First-principles data

Formula  Space group  Case  Theory  Remark  Result  experiment
rhombohedral intermetallic TaCo3  R-3m, No. 166  at 5 GPa  DFT (r2SCAN)  -  density of states within about 0.4 eV of the Fermi level 0.845 states/eV per atom  -
orthorhombic ordered Pd2Ge0.5Si0.5  Pmmn, No. 59  at 2 GPa  DFT (r2SCAN)  -  density of states within about 0.4 eV of the Fermi level 0.417 states/eV per atom  -
trigonal intermetallic Co3Al  P-3m1, No. 164  -3% uniaxial strain along [11-20]  rev-vdW-DF2  -  density of states within about 0.4 eV of the Fermi level 1.036 states/eV per atom; largest spin moment on one atom 1.629 μB  -
trigonal Nb3Sn3C4Ge2  P3m1, No. 156  -  r2SCAN+rVV10  -  density of states within about 0.4 eV of the Fermi level 0.436 states/eV per atom  -
orthorhombic intermetallic Ag11CuSn4  Fmm2, No. 42  +3% biaxial strain in the (010) plane, other dimensions held  DFT (r2SCAN)  -  density of states within about 0.4 eV of the Fermi level 0.257 states/eV per atom; energy relative to the unstrained cell 18.54 meV/atom; mean in-plane stress, positive in tension 4.921 GPa  -
orthorhombic tungsten titanium vanadium oxide WTiV2O8  Cmmm, No. 65  -  DFT (LDA)  doubtful  density of states within about 0.4 eV of the Fermi level 0.567 states/eV per atom; spin polarisation near the Fermi level 31.85 %  -
tetragonal lithium gold antimonide LiAuSb  P4/nmm, No. 129  -  DFT-PBEsol  -  density of states within about 0.4 eV of the Fermi level 0.460 states/eV per atom; energy relative to the F-43m order 117.7 meV/atom  -
L11 CoPt  -  -  DFT-PBEsol  not the ground state  density of states within about 0.4 eV of the Fermi level 1.487 states/eV per atom; largest spin moment on one atom 1.750 μB  CoPt (P4/mmm): ordered moment 1.7 μB (for Co, on a powder)
NiAs-type MnSb  P63/mmc  no spin  RPBE  -  density of states within about 0.4 eV of the Fermi level 1.164 states/eV per atom; energy relative to the ferromagnetic start 543.8 meV per Mn atom  -
AlTa3C2 MAX phase  -  -3% uniaxial strain along [0001]  LAK  -  density of states within about 0.4 eV of the Fermi level 0.191 states/eV per atom  -
monoclinic Hf3CN2  C2/m, No. 12  C2/m order with 44% unlike pairs  DFT (r2SCAN)  -  density of states within about 0.4 eV of the Fermi level 0.236 states/eV per atom; energy relative to the C2/m order with 50% unlike pairs -2.227 meV/atom  -
Ti3CN2  Cmmm  -  DFT-PBEsol  -  density of states within about 0.4 eV of the Fermi level 0.340 states/eV per atom  -
orthorhombic ordered WGe0.6Si1.4  Fmm2, No. 42  +1% uniaxial strain along [100]  AM05  -  density of states within about 0.4 eV of the Fermi level 0.173 states/eV per atom  -
monoclinic ordered Ta1.6Nb0.4C  C2/m, No. 12  -  DFT (r2SCAN)  -  density of states within about 0.4 eV of the Fermi level 0.262 states/eV per atom  -
tetragonal palladium manganese antimonide PdMnSb  I-4m2, No. 119  -  WC  not the ground state  density of states within about 0.4 eV of the Fermi level 0.455 states/eV per atom; largest spin moment on one atom 4.016 μB  PdMnSb (half-Heusler, F-43m): ordered moment 3.95 μB (for Mn, spin moment only, XMCD sum rules)
monoclinic hafnium niobium sulfide HfNb3S8  P2/m, No. 10  -  PBE+D3(BJ)  -  density of states within about 0.4 eV of the Fermi level 0.452 states/eV per atom; energy relative to the P-3m1 order 0.947 meV/atom  -
orthorhombic ordered Hf0.5Zr0.5Ta0.5Nb0.5O4  Cmm2, No. 35  -  DFT (r2SCAN)  doubtful  density of states within about 0.4 eV of the Fermi level 0.492 states/eV per atom  -
rhombohedral Ge3Bi2Te6  R3m, No. 160  +1% biaxial strain in the (0001) plane, other dimensions held  rev-vdW-DF2  -  density of states within about 0.4 eV of the Fermi level 0.240 states/eV per atom  -
NbAlBi  Cc  on the lattice of NbGaBi  DFT-PBE  -  density of states within about 0.4 eV of the Fermi level 0.601 states/eV per atom  -
CrAl5  P6322  +1.5% biaxial strain in the (0001) plane, other dimensions held  DFT-PBE  -  density of states within about 0.4 eV of the Fermi level 0.335 states/eV per atom; energy relative to the unstrained cell 5.245 meV/atom; mean in-plane stress, positive in tension 3.715 GPa  -
monoclinic tungsten titanium oxide WTi3O8  C2/m, No. 12  -  DFT (LDA)  -  density of states within about 0.4 eV of the Fermi level 0.545 states/eV per atom; largest spin moment on one atom 0.000 μB  -
TiTaNbRu3  Pmm2  -0.75% biaxial strain in the (001) plane  DFT-PBEsol  -  density of states within about 0.4 eV of the Fermi level 0.754 states/eV per atom; energy relative to the unstrained cell 1.363 meV/atom; mean in-plane stress, positive in tension -2.227 GPa  -
monoclinic Cu6SeS5  Cm, No. 8  -  WC  -  density of states within about 0.4 eV of the Fermi level 0.347 states/eV per atom  -
monoclinic titanium niobium nickel silicide Ti5Nb2NiSi8  Pm, No. 6  -1% biaxial strain in the (001) plane  DFT-PBEsol  -  density of states within about 0.4 eV of the Fermi level 0.470 states/eV per atom; energy relative to the unstrained cell 2.242 meV/atom; mean in-plane stress, positive in tension -2.483 GPa  -